orthorhombic ordered Ba0.5Sr0.5Al2S2Se2 (space group C222), under 2 GPa pressure by PET-OMat-S (machine-learned potential) => volume 25.6 Å³ per atom
Ca6ZrSe8 (space group Fm-3m), at 2 GPa by PBEsol => static dielectric constant 13.3
hexagonal Ta3Ti2N5 (space group P-6m2) by r²SCAN => density of states within about 0.2 eV of the Fermi level 0.207 states/eV per atom, spin polarisation near the Fermi level -54.93 %, largest spin moment on one atom 0.555 μB
trigonal In6N2PAs3 (space group P3m1) by r²SCAN+SOC (remark: doubtful: it includes the strain energy of another functional's geometry) => formation energy -0.09 eV per atom
monoclinic ordered TaSi0.5Ge0.5 (space group P2/m) by r²SCAN => density of states within about 0.2 eV of the Fermi level 0.392 states/eV per atom, mean Fermi velocity 7.957 10⁵ m/s
tetragonal TiAgGa2 (space group P4/mmm), in the unit cell of ZrAgGa2 by optB86b-vdW => density of states within about 0.2 eV of the Fermi level 0.508 states/eV per atom, mean Fermi velocity 4.473 10⁵ m/s
monoclinic CaMg2Al2N4 (space group Cm) by r²SCAN (remark: without LO-TO splitting) => highest zone-center phonon frequency 795 cm⁻¹
monoclinic Ba3LaO4 (space group C2/m), (001)-plane biaxial strain: -4.5% by PBEsol (remark: without LO-TO splitting) => highest zone-center phonon frequency 398 cm⁻¹
orthorhombic zirconia (space group Pca21) by PET-OMat-S (machine-learned potential) => volume 11.6 Å³ per atom [measured: volume = 11.28 Å³/atom (diffraction)]
CdZn7Se2Te6 (space group Pmm2) by r²SCAN => theoretical smallest direct gap 1.438 eV
hexagonal Au3Ni2In (space group P-6m2) by PBEsol => bulk modulus 159 GPa
monoclinic HgAlTlSnBr4 (space group Cm) by r²SCAN (remark: doubtful) => mean electron effective mass 0.38 electron masses
rhombohedral Ta3C2 (space group R-3m) by PBEsol => resistivity times mean free path, ρλ (along c) 9.155 10⁻¹⁶ Ω m²
trigonal RbNaHgF6 (space group P312), in the unit cell of CsNaHgF6 by PBEsol (remark: without LO-TO splitting) => highest zone-center phonon frequency 436 cm⁻¹
trigonal SrCa2P2 (space group P-3m1) by MS2 => mean electron effective mass 0.74 electron masses
trigonal K2ThBr6 (space group P-31m), -1% axial strain in the [11-20] direction by HSEsol => theoretical smallest direct gap 5.591 eV
rhombohedral silver nitrate (space group R-3c), shear strain of +1.5% between the [0001] and [11-20] directions by PET-OMat-S+D3(BJ) (machine-learned potential) => energy relative to the unstrained cell 0.101 meV/atom, shear stress 0.170 GPa
gamma-indium monoselenide by rev-vdW-DF2 => volume 29.9 Å³ per atom
monoclinic YSeO3F (space group P21/m), -0.75% axial strain in the [100] direction by r²SCAN+D3(BJ)-ATM => static dielectric constant 8.0
tetragonal Zr2TiAu (space group P4/mmm), (100)-plane biaxial strain: +1.6% by optB86b-vdW (remark: doubtful) => mean Fermi velocity 2.611 10⁵ m/s
monoclinic ordered PbGeP0.5As1.5 (space group C2) by PBEsol => lowest optical phonon at the zone centre (negative if imaginary) 18.80 cm⁻¹
rhombohedral PdAgO2 (space group R-3m) by LDA => theoretical band gap 0.00 eV
tetragonal In2PdNi (space group P4/mmm), shear strain of +2.25% between the [001] and [100] directions by HSE06 => lowest optical phonon at the zone centre (negative if imaginary) 57.24 cm⁻¹
RbSr2O6I (space group R-3) by PBEsol => mean electron effective mass 0.56 electron masses
cubic Mg3NF3 (space group Pm-3m) by WC => theoretical smallest direct gap 3.820 eV
Ca2PdPtH8 (space group C2/m) by vdW-DF-cx => formation energy -0.49 eV per atom
rhombohedral CrAlGa3 (space group R-3m) by HSE06 => bulk modulus 102 GPa
monoclinic WVN (space group P2/m) by PET-OMAD-S (machine-learned potential) (remark: without LO-TO splitting) => highest zone-center phonon frequency 696 cm⁻¹
orthorhombic Ag2GeS2Te (space group Cmc21) by LDA (remark: without LO-TO splitting) => highest zone-center phonon frequency 388 cm⁻¹
tetragonal ordered AlP0.5As0.25Sb0.25 (space group I-42m) by r²SCAN+rVV10 => hole mass (harmonic mean over directions) 0.292 m_e
tetragonal Ba2Fe2OS2F2 (space group I4/mmm) by LDA => net magnetic moment 0.84 μB per atom
rhombohedral ordered Ge0.3Si0.7 (space group R3m), +1.5% (0001) biaxial strain, out-of-plane dimension fixed by Tersoff (force field) (remark: without LO-TO splitting) => highest zone-center phonon frequency 505 cm⁻¹ [measured: Ge0.3Si0.7 (alloy, Fd-3m): highest zone-centre phonon = 499 cm⁻¹ (film, Raman)]